Computed values

According to PBEsol+DMFT, PdAgO2 (space group Pmmm) (+1% biaxial strain in the (001) plane) has a maximum PM-phase persistent d-shell moment of 0.010 μB, a largest equal-time local magnetic moment of any d shell of 0.869 μB and a mass enhancement m*/m of 1.017.
At the PBEsol level, LaCuMnGe2 (space group I-4m2) shows a magnetic moment per atom of 0.68 μB per atom.
At the PBEsol level, Mg₂Si (space group Fm3̄m) shows a volume of 21.1 Å^3/atom. When it is measured, the volume is 21.34 Å³/atom (diffraction).
At the r²SCAN level, LaGeTaO₆ (space group P3̄1c) shows a calculated band gap of 4.16 eV.
At the PBEsol level, Ti₃VAl₂C₂ (space group P3m1) (remark: without LO-TO splitting) shows a top zone-centre optical mode of 677 cm^-1.
At the PBEsol level, CoPtNiSi₃ (space group R3m) shows a B_0 of 185 GPa.
According to r²SCAN, KCdP (space group P6₃/mmc) has a lowest optical-branch frequency at the BZ center (negative for an imaginary mode) of 50.11 cm^-1.
According to r²SCAN, NiLi₇ (space group Fm3̄m) has an enthalpy of formation of 0.12 eV per atom.
According to PET-OMat-S (machine-learned potential), TiPtPdZn (space group I4̄m2) has a Voigt–Reuss–Hill shear modulus of 68.39 GPa, an aggregate Young's modulus Y (VRH) of 181.7 GPa, an elastic stiffness c11 of 219.8 GPa, an elastic stiffness c12 of 159.7 GPa, an elastic stiffness c13 of 143.4 GPa and an elastic stiffness c33 of 259.6 GPa.
At the PET-OMAD-S (machine-learned potential) level, HfZr2Pt3Sn3 (space group Amm2) shows a volume of 19.3 Å^3/atom.
At the r2SCAN+rVV10 level, IrAuCu₂ (space group R3m) shows an enthalpy of formation of 0.16 eV per atom.
At the WC level, BaMnGa₂Ge (space group P4/mmm) (remark: without LO-TO splitting) shows a top zone-centre optical mode of 337 cm^-1.
At the PBEsol level, Pt₄SnSi₃S₄ (space group P1) shows a B_0 of 154 GPa.
According to HSE06, Ca8AgPd3 (space group P422) has a volume of 29.2 Å^3/atom.
According to TM, HfZr₃N (space group Pm3̄m) has an enthalpy of formation of -0.77 eV per atom.
At the PBEsol level, Cu₂SnS₃ (space group Cc) (+0.5% uniaxial deformation along [001]) shows a volume of 19.6 Å^3/atom. Measurements on unstrained Cu2SnS3 (Cc) find a volume of 20.06 Å³/atom (293 K, diffraction).